Simulation summary

[PET-OMAD-S (machine-learned potential)] fergusonite LaNbO4 (C2/c, monoclinic), 8 GPa: atomic volume = 13.0 Å³/atom [experiment: LaNbO4 (C2/c) at ambient pressure: volume = 13.95 Å³/atom (diffraction)]
[PBEsol] Al2PSb (P3m1): calculated smallest valence-to-conduction band gap at the same k-point = 0.229 eV
[r2SCAN] WVC2 (P-6m2, hexagonal) (remark: without LO-TO splitting): highest-frequency Γ mode without LO–TO splitting = 734 1/cm
[PBEsol] B1 SrS, (001)-plane biaxial strain: +1.5%, cell clamped out of plane: average nearest-neighbor distance = 2.984 Å, minimum first-shell distance around Sr = 2.984 Å, d_max from Sr to its first coordination shell = 3.029 Å
[r2SCAN+D3(BJ)] brucite (MgH2O2), 3 GPa: atomic volume = 7.4 Å³/atom [experiment: MgH2O2 (P-3m1) at ambient pressure: volume = 8.15 Å³/atom (diffraction)]
[PBEsol] RuAl (Pm-3m), on the lattice of NiAl: elastic tensor component C44 = 196.9 GPa, Voigt-Reuss-Hill Poisson ratio ν_VRH = 0.299, vL (polycrystal) = 7.997 km s⁻¹, transverse elastic wave velocity in the polycrystal = 4.280 km s⁻¹, θD from elastic constants = 626.6 K [experiment: unstrained RuAl (Pm-3m): Poisson's ratio = 0.28 (polycrystal, experimental column of Table 8)]
[PBE] w-BN (P6_3mc, hexagonal), 16 GPa: atomic volume = 5.7 Å³/atom [experiment: BN (F-43m) at ambient pressure: volume = 5.91 Å³/atom (diffraction)]
[rigid-ion Morse (force field)] MgZnO2 (P-4m2, tetragonal), +2% (100) biaxial strain: elastic strain energy = 6.194 meV per atom, mean in-plane normal stress in the tension-positive convention = 4.220 GPa